- orthorhombic Sc2WO6 (Pbcn): DFT-r2SCAN ΔE_f -3.21 eV per atom
- orthorhombic K2CdO2 (Pbcn): r²SCAN+rVV10 crystal density 3.96 g cm⁻³, decomposition energy (negative if stable) -20 meV atom⁻¹, cohesive energy per atom 3.10 eV per atom
- (010)-oriented orthorhombic BeAl2O4 surface (Pnma): r²SCAN+U ionization potential 5.67 eV
- MgFeO2 (Pmma): r²SCAN+U crystal density 4.74 g cm⁻³, decomposition energy (negative if stable) 20 meV atom⁻¹
- monoclinic KY2(CN)(CN2)3 (P21/m): DFT-HSE06 calculated VBM–CBM gap 3.45 eV
- tetragonal LaCuGeO (P4/nmm): DFT-r2SCAN net magnetic moment μ 0.00 μB per atom
- (112)-oriented tetragonal CeHfO4 surface (I41/a): DFT-r2SCAN ionization potential 6.62 eV
- rhombohedral MgAl2SiO6 (R3): DFT-HSE06 calculated E_g^dir 7.96 eV
- hexagonal KNbO2 (P63/mmc): DFT-r2SCAN cell volume per atom 12.6 Å³/atom
- 3R-WS2 (R3m): vdW-DF3-opt2 ΔE_f -0.90 eV per atom [expt.: WS2 (P63/mmc): formation enthalpy = -259.4 kJ/mol (thermochemical tables)]
- cubic Nd6Mg23 (Fm-3m): DFT-r2SCAN cell volume per atom 25.8 Å³/atom
- rhombohedral Ba2NdSbO6 (R-3): DFT-r2SCAN static permittivity ε_s in the screened Coulomb potential of a point charge 22.1
- orthorhombic TiV2Tc2Co (Pmma): DFT-r2SCAN cell volume per atom 13.5 Å³/atom
- (100)-oriented tetragonal Be4As2O surface (I-42d): r²SCAN+rVV10 specific surface energy 0.60 J/m^2
- monoclinic Ra2Ba2O(O2)3 (P2/m): G₀W₀@r²SCAN calculated E_g (G0W0) 4.32 eV
- monoclinic Ge2Sb (C2/m): DFT-r2SCAN modulus of rigidity (G) 25 GPa, Young's modulus (Y) 62 GPa